According to r2SCAN+U, LiMg4AlV4O10 [P-1] has an enthalpy of formation of -2.7 eV/atom.
At the r2SCAN meta-GGA level, Zr3Os3SiP2 [P-62m] shows a G of 119 GPa and an E of 307 GPa.
According to r2SCAN meta-GGA, HoNiSi2 [Immm] (remark: 4f moments left out) has a net magnetic moment μ of 0.0 μB/atom.
At the r2SCAN meta-GGA level, the (013) surface plane of Ca2Cu2Ga [Immm] shows a workfunction of 3.3 eV.
At the r2SCAN+rVV10 level, Cs2AuN3 [P4/mbm] shows a theoretical energy gap of 3.1 eV.
According to HSE06 hybrid DFT, ZrGe [P2_13] has a theoretical energy gap of 0.0 eV. When ZrGe (Pnma) is measured, the band gap is 0 eV (metallic, no gap).
According to r2SCAN+rVV10, As2Te3 [C2] has a bulk modulus of 17 GPa. In experiments on As2Te3 (C2/m), the bulk modulus is 24 GPa (powder, high-pressure X-ray diffraction).
According to r2SCAN meta-GGA, the (40-1) surface plane of TaAs2 [C2/m] (remark: perhaps lowered by a distortion) has a surface energy of 1.4 J/m2.
At the DFT (PBEsol) level, Ni(NO3)2 [P-1] shows a mass density of 2.53 g/cm^3 and an E_hull (compound itself excluded from the hull) of 23 meV/atom.
According to r2SCAN+rVV10, Rb5Sc4O8 [Cmmm] has a net magnetic moment μ of 0.0 μB/atom.
According to r2SCAN meta-GGA, Mg3Ga10As12 [P3m1] has a theoretical energy gap of 0.6 eV.
According to RPBE, the (102) surface plane of RuSbAs [P2_12_12_1] has an energy of adsorption of CO (GGA-RPBE) of -1.64 eV.
At the ab initio molecular dynamics (r2SCAN, at a learned potential's melting point) level, Sr2Pt2Al [Immm] (temperature: melting, phases: both) shows an AIMD crystal volume at the calculated melting temperature of 25.04 Å^3/atom.
At the r2SCAN+rVV10 level, AgInZrS4 [P4122] shows an enthalpy of formation of -1.1 eV/atom.
At the HSE06 hybrid DFT level, Na3ScGe2Se6 [P312] shows a theoretical direct gap E_g^dir of 2.69 eV and a theoretical band-gap energy (incl. SOC) of 2.65 eV.
According to r2SCAN+rVV10, Co2NS4 [Pca2_1] has a mass density of 4.29 g/cm^3, an E_hull (compound itself excluded from the hull) of 31 meV/atom, a cohesive energy of 4.28 eV/atom and a Fermi-level density of states of 0.25 per eV per atom.
At the r2SCAN+rVV10 level, ZnInS2 [P-3m1] shows a G of 27 GPa and an E of 71 GPa.
According to r2SCAN meta-GGA, the (0001) surface plane of YCo3GeB [P6/mmm] has a surface energy of 1.9 J/m2.
At the r2SCAN meta-GGA level, Ag2Al2O5 [C2/m] shows a mass density of 5.60 g/cm^3 and a cohesive energy of 4.85 eV/atom.
At the HSE06 hybrid DFT level, Ge2Si17 [Imma] shows an atomic volume of 20 Å^3/atom.
According to r2SCAN meta-GGA, the (01-1) surface of (NH4)3KSn4F12 [P1] has a surface energy of 0.2 J/m2.
At the r2SCAN meta-GGA level, the (21-30) surface of ZrGa2 [P63/mmc] shows a workfunction of 4.0 eV.
At the r2SCAN meta-GGA level, CeYN2 [R-3m] (remark: the magnetic order is undecided) shows a net magnetic moment μ of 0.0 μB/atom.
According to r2SCAN meta-GGA, the (110) surface plane of BiAl2S4 [P4/nnc] has a surface energy of 0.3 J/m2.